DFT (PBEsol) predicts that Hf3ZrO8 (space group P-4m2) has a mean atomic volume of 11 Å3/atom.
revTPSS predicts that delta-TiN ((001)-plane biaxial strain: +0.75%) has a density of states N(E) averaged over approximately E_F ± 0.2 eV of 0.420 states/eV per atom, a Fermi-surface average of v_F of 7.110 10⁵ m/s, an energy relative to the unstrained structure of 1.572 meV atom⁻¹ and a half-trace of the in-plane stress tensor (compression negative) of 4.931 GPa.
Experimentally, CuSe (P63/mmc) has a volume of 19.31 Å³/atom (diffraction). rev-vdW-DF2 predicts that CuSe (space group P4/nmm) (remark: doubtful) has a mean atomic volume of 19 Å3/atom.
PET-OMat-S (machine-learned potential) predicts that IrGe (space group Pnma) ((001)-plane biaxial strain: -0.5%) has an energy relative to the unstrained structure of 0.694 meV atom⁻¹ and a half-trace of the in-plane stress tensor (compression negative) of -1.397 GPa.
DFT (PBE) gives Be2TaVC2 (space group P-6m2) (+1.5% biaxial strain in the (10-10) plane) a calculated VBM–CBM gap of 0.0 eV.
GW (G0W0 from PBE) gives ZnCdF4 (space group Cmmm) (-3% [100] uniaxial strain, lateral dimensions fixed) a calculated VBM–CBM gap of 6.1 eV.
DFT (PBEsol) gives MoW2O9 (space group Cmmm) ((001)-plane biaxial strain: -3%) an energy relative to the unstrained structure of 42.21 meV atom⁻¹ and a half-trace of the in-plane stress tensor (compression negative) of -15.40 GPa.
HSE06 hybrid DFT predicts that a two-dimensional structure of W2Te3S has a calculated min. direct gap of 1.692 eV.
DFT (PBEsol) predicts that V3CrO8 (space group Cmmm) (+1% biaxial strain in the (001) plane) has a largest Cr–ligand distance in the first coordination shell of 1.934 Å and a perpendicular strain ε_⊥ along the (001) normal of -0.781 %.
SevenNet-l3i5 (machine-learned potential) predicts that LuNbO4 (space group Cmmm) has an E_f of -3.0 eV atom⁻¹.
SevenNet-0 (machine-learned potential) predicts that In2ScYN4 (space group Cm) (remark: without LO-TO splitting) has a maximum zone-center phonon frequency (no LO-TO splitting) of 542 cm-1.
EAM (force field) gives Fe6CoPt (space group P4/mmm) (-3% uniaxial strain along [110]) an energy relative to the unstrained structure of 4.180 meV atom⁻¹ and a uniaxial stress (tension positive) of -3.748 GPa.
PBE+rVV10L gives TiWSi4 (space group Amm2) (remark: doubtful: it includes the strain energy of another functional's geometry) an E_f of -0.2 eV atom⁻¹.
RPBE predicts that Nb5VN3 (space group Cm) (-1.5% biaxial strain in the (001) plane) has a density of states N(E) averaged over approximately E_F ± 0.2 eV of 0.435 states/eV per atom.
DFT (PBEsol) predicts that a two-dimensional structure of CrOCl has an ionization potential (IP) of 5.5 eV.
PET-MAD-S 1.6+D3(BJ) (machine-learned potential) predicts that Mo2W2Se7Te (space group P3m1) has a lowest Γ-point phonon frequency excluding acoustic modes (imaginary reported as negative) of 10.53 cm-1.
DFT (PBE) predicts that TiHfPb2O6 (space group P4/mmm) has an E_f of -2.4 eV atom⁻¹.
MACE-MPA-0 (machine-learned potential) gives Ru2CaPbO6 (space group I-42m) a lowest Γ-point phonon frequency excluding acoustic modes (imaginary reported as negative) of -129.2 cm-1.
r2SCAN+rVV10 predicts that 1T-TiTe2 (space group P-3m1) has an electronic DOS g(E_F) of 0.422 states/eV per atom and a Fermi-surface average of v_F of 3.843 10⁵ m/s.
DFT (PBEsol) predicts that MoW3O12 (space group P4) has a unit-cell parameter a of 5.239 Å, a unit cell dimension c of 7.882 Å, a ρ_calc of 6.443 g/cm3, an average nearest-neighbour interatomic distance of 1.827 Å, a smallest first-neighbour distance of molybdenum of 1.734 Å and a largest Mo–ligand distance in the first coordination shell of 1.893 Å.
DFT (PBE) gives SnGe7 (space group Pmm2) an E_f of 0.0 eV atom⁻¹.
DFT (PBEsol) predicts that SnRuSr2O6 (space group P4/mcc) has a total magnetic moment per atom of 0.2 Bohr magnetons per atom.
PBE0@PBE predicts that a sheet of WMoS4 (-0.5% biaxial strain in its plane) has an ionization potential (IP) of 6.4 eV.
r2SCAN meta-GGA gives LiCuS (space group P63/mmc) (+2% biaxial strain in the (0001) plane) an average electron effective mass of 0.20 m_0.
DFT (PBEsol) predicts that CaZn5 (space group P6/mmm) (on the lattice of CaPt5) has a density of states N(E) averaged over approximately E_F ± 0.2 eV of 0.395 states/eV per atom.
r2SCAN meta-GGA gives fluorite IrO2 (space group Fm-3m) (remark: doubtful: the cell is unstable against strain in DFT) a C11 of 518.4 GPa, a C12 of 214.6 GPa and a C44 of -38.97 GPa.
WC predicts that AlGaO3 (space group R3c) (external pressure of 10 GPa) has a mean atomic volume of 9 Å3/atom.
DFT (PBE) predicts that In4AsSb3 (space group P-4m2) (remark: without LO-TO splitting) has a maximum zone-center phonon frequency (no LO-TO splitting) of 184 cm-1.
r2SCAN+rVV10 gives NiSe (space group P4/nmm) (in the unit cell of CuSe) an average nearest-neighbour interatomic distance of 2.327 Å and a ⟨d⟩ from the Ni site to its 8 NNs of 2.487 Å.
DFT (PBEsol) predicts that Fe3Mn2 (space group Fmmm) (uniaxial strain ε = +2.4% along [010]) has a unit-cell parameter a of 2.730 Å, a b lattice parameter of 4.014 Å, a unit cell dimension c of 19.80 Å, a ρ_calc of 8.495 g/cm3, an average nearest-neighbour interatomic distance of 2.392 Å and a smallest first-neighbour distance of manganese of 2.354 Å.
DFT (PBEsol) predicts that CuAu2Co (space group C2/m) ((100)-plane biaxial strain: +2%) has a unit-cell parameter a of 8.505 Å, a b lattice parameter of 2.796 Å, a unit cell dimension c of 4.996 Å, a ρ_calc of 14.68 g/cm3, an average nearest-neighbour interatomic distance of 2.648 Å and a smallest first-neighbour distance of copper of 2.648 Å.
DFT (PBEsol) predicts that AlCuTi2 (space group P4/mmm) has a mean atomic volume of 15 Å3/atom.